Simulation summary

* LaVO4 (P21/c): PBE+U (remark: the highest polar mode's) zone-center transverse-optic mode frequency ω_TO 849 cm-1
* palmierite-type tristrontium phosphate: PBE0 bulk modulus K 90 GPa; vs observed: bulk modulus 89.5 GPa (powder, room-temperature synchrotron XRD in multianvil press to 20 GPa)